{"compound": "Sc2GaAlO6", "space_group": "No. 146", "system": "P = 10 GPa", "method": "GGA-PBEsol", "remark": "doubtful", "conduction-band effective mass [m_e]": 2.95}
{"compound": "Mn2Se3O9", "space_group": "No. 176", "method": "PBE+U", "average volume per atom [Å3/atom]": 16.1}
{"compound": "α-molybdic oxide", "space_group": "No. 62", "system": "strained +5.4% in shear between [010] and [100]", "method": "r²SCAN+rVV10", "calculated lowest direct bandgap [eV]": 2.966, "expt.": "MoO3 (orthorhombic alpha-MoO3, Pnma): smallest direct gap 3.2 eV (nanostructure, diffuse reflectance spectroscopy)"}
{"compound": "BaEuHf2O6", "space_group": "P4/mmm", "system": "on the lattice of BaEuTi2O6", "method": "GGA-PBEsol", "magnetic moment per atom [μ_B/atom]": 0.70}
{"compound": "potassium iodide", "space_group": "No. 221", "system": "+2.4% (110) biaxial strain, out-of-plane dimension fixed", "method": "HSE06@PBE", "calculated bandgap [eV]": 4.17, "expt.": "unstrained KI (Fm-3m): band gap 6.32 eV (from Wannier series limit, n=1 and 2 lines, optical exciton series)"}
{"compound": "Cd2GeSiO6", "space_group": "No. 146", "method": "LDA", "average volume per atom [Å3/atom]": 10.6}
{"compound": "Sr2ScVO6", "space_group": "No. 123", "method": "GGA-PBEsol", "a-axis length [Å]": 3.962, "unit cell dimension c [Å]": 7.820, "mass density [g cm⁻³]": 4.965, "mean distance to the closest neighbouring atom [Å]": 2.075}
{"compound": "NbTi3C4", "space_group": "R-3m", "system": "+2% biaxial strain in the (0001) plane", "method": "LDA", "near-Fermi-level density of states (DOS, window half-width ≈ 0.2 eV) [states/eV per atom]": 0.246, "energy relative to the unstrained structure [meV/atom]": 14.35, "avg. in-plane stress (+ = tension) [GPa]": 11.36}